DFT results

Calculations on MgHfBi (I4/mmm) with optB88-vdW (remark: doubtful: it includes the strain energy of another functional's geometry) yield a heat of formation of -0.18 eV per atom.
Calculations on a (100) slab of K2RbH2F (I4/mmm, no. 139) (t_film = 7.9 Å) with r2SCAN yield a CBM depth below vacuum of 0.49 eV.
With WC, we obtain for IrSiTe (P21/c) (remark: doubtful: it includes the strain energy of another functional's geometry) a heat of formation of -0.51 eV per atom.
With r2SCAN, we obtain for CuPt4 (C2/m, no. 12) a cell length a of 8.666 Å, a unit-cell edge length b of 3.892 Å and a cell length c of 6.130 Å.
Calculations on a neutral Rh antisite on the Pd site in GaZnPdRh (P4mm, no. 99) (cell size N_atoms = 32) with r2SCAN yield a DOS near EF (about ±0.4 eV) of 0.293 states/eV per atom.
Calculations on Re replacing Sn in LiNbO3-type SnZnO3 (1 in every 8 substituted) with MACE-MPA-0 (machine-learned potential) yield an energy of substitution of 1.72 eV.
Calculations on Ta replacing Mo (site 2 of 3) in Mo3WS2Se6 (Pm, no. 6) (1 in every 6 substituted) with r2SCAN+rVV10 yield a cell length a of 5.697 Å, a unit-cell edge length b of 3.292 Å, a cell length c of 12.89 Å, a ⟨dNN⟩ (dopant site, 6-fold coordination) of 2.550 Å and a relative variation of the volume per atom of 0.538 %.
Calculations on a neutral Ca vacancy in Pt3CaP (Pm, no. 6) (cell size N_atoms = 30) with HSE12s yield a DOS near EF (about ±0.4 eV) of 0.343 states/eV per atom.
With r2SCAN, we obtain for Sc replacing Ba in trigonal BaSi2 (x_Sc = 11.1%) a cell length a of 4.033 Å, a cell length c of 5.262 Å, a ⟨dNN⟩ (dopant site, 6-fold coordination) of 3.063 Å and a relative variation of the volume per atom of -3.160 %.
With r2SCAN, we obtain for an ultrathin sheet of PdMnTe2 (R3m, no. 160) (3-layer slab) a net magnetization of 0.95 μB/atom.
Calculations on a neutral Rh vacancy (site 4 of 4) in CuRh9Ti2 (P4/mmm, no. 123) (48 atoms per supercell, pure elements as reference) with HSE06 (remark: doubtful: it includes the strain energy of another functional's geometry) yield a formation energy E_f of 2.24 eV.
With r2SCAN, we obtain for Pt substituting for Pd (site 3 of 5) in WPd12Sn3 (P4/mmm) (8.33% Pt) a cell length a of 3.964 Å, a cell length c of 16.05 Å, a ⟨dNN⟩ (dopant site, 12-fold coordination) of 2.847 Å and a relative variation of the volume per atom of 0.156 %.
With HSE06, we obtain for HfCu2S2Se (C2/m, no. 12) a volume of 20.3 Å3/atom.
Calculations on a (100) slab of Hf2Te (C2/m, no. 12) (t_film = 15.1 Å) with r2SCAN yield an average nearest-neighbour interatomic distance of 2.925 Å, a slab thickness between the outermost nuclei of 12.85 Å and a shortest interatomic distance of 2.868 Å.
With PBEsol, we obtain for LuY2Fr3S6 (C2/m, no. 12) a harmonic mean of the directional hole effective masses of 0.571 m0, a Hill-averaged shear modulus GH of 27.97 GPa, a Young's modulus (Voigt–Reuss–Hill average) of 69.82 GPa, a highest Γ-point phonon frequency of the simulation cell of 270.5 cm-1, a formation energy referenced to the R-3m phases of FrLuS2 and FrYS2 of 0.708 meV/atom and a ν_VRH of 0.248.
Calculations on Cd replacing Cr in CrRb2H5 (P4/mmm, no. 123) (1 in every 4 substituted) with rev-vdW-DF2 (remark: not the ground state; doubtful: it includes the strain energy of another functional's geometry) yield an energy of substitution of 1.10 eV.
Calculations on H replacing O in γ-Ni2SiO4 (x_H = 12.5%) with WC yield a total magnetization of the cell of 7 μ_B and a largest single-site spin moment (m_max) of 1.606 μ_B.
With rVV10, we obtain for a neutral Se vacancy (site 5 of 5) in Pt2Ta2ZrSe10 (P-3m1, no. 164) (cell size N_atoms = 45) a DOS near EF (about ±0.4 eV) of 0.385 states/eV per atom.
With r2SCAN, we obtain for a neutral Ga vacancy (next to 2 N) in Ga5NAs4 (Imm2, no. 44) (30 atoms per supercell, pure elements as reference) a formation energy E_f of 2.57 eV.
With r2SCAN+SOC, we obtain for a neutral Zn self-interstitial in ZnIr2Y3Mg3 (P31m, no. 157) (cell size N_atoms = 27) a DOS near EF (about ±0.4 eV) of 0.585 states/eV per atom.
Calculations on K replacing Sr in α-Ta2SrO6 (1 in every 4 substituted) with PBEsol yield a calculated largest eigenvalue gap in the neighborhood of the Fermi level of 3.155 eV and a calculated energy gap between occupied and unoccupied states of 0.000 eV. When undoped Ta2SrO6 (Pnma) is measured, the band gap is 4.4 eV (powder, diffuse-reflection absorption spectroscopy).
Calculations on a (11-20) slab of Hg2La (P6/mmm, no. 191) (t_film = 10.0 Å) with PBEsol yield a γ_surf of 0.99 J m-2.
Calculations on a neutral Ag vacancy (4-fold site) in Zn4Ag3MgBa2 (P-4m2, no. 115) (30 atoms per supercell, pure elements as reference) with PBEsol yield a formation energy E_f of 1.03 eV.
With mBEEF, we obtain for Na replacing Rb in PtKRbTe2 (Imm2, no. 44) (1 in every 8 substituted) (remark: doubtful: it includes the strain energy of another functional's geometry) an energy of substitution of 0.59 eV.
Calculations on the (110) surface of Ca2Cr3O8 (C2/m) (15.3 Å film) with PBEsol yield a γ_surf of 0.79 J m-2.
Calculations on a (010) slab of TiHf2C2 (C2/m, no. 12) (t_film = 9.2 Å) with HSE06 yield a calculated bandgap energy of 0.00 eV.
Calculations on a sheet of AsP3 with HSE06 (remark: doubtful) yield a CBM depth below vacuum of 3.71 eV.
Calculations on Ga4CuIr2Sr (R-3m, no. 166) with vdW-DF-cx (remark: doubtful: it includes the strain energy of another functional's geometry) yield a heat of formation of -0.34 eV per atom.
With LDA, we obtain for Ru substituting for Bi in skippenite (Bi2Se2Te) (R-3m) (1 in 14) (remark: doubtful: it includes the strain energy of another functional's geometry) an energy of substitution of 1.31 eV.
Calculations on a (11-20) slab of Sr2P (R-3m, no. 166) (t_film = 11.1 Å) with r2SCAN yield a DOS near EF (about ±0.2 eV) of 0.316 states/eV per atom.
Calculations on Te replacing P (site 2 of 6) in Mo3WP6As2 (Cm, no. 8) (1 in every 18 substituted) with r2SCAN+SOC yield a DOS near EF (about ±0.4 eV) of 0.178 states/eV per atom.
Calculations on a (100) slab of Zn4CdO5 (I-4, no. 82) (t_film = 3.7 Å) with HSE06 yield an ionisation energy of 7.04 eV.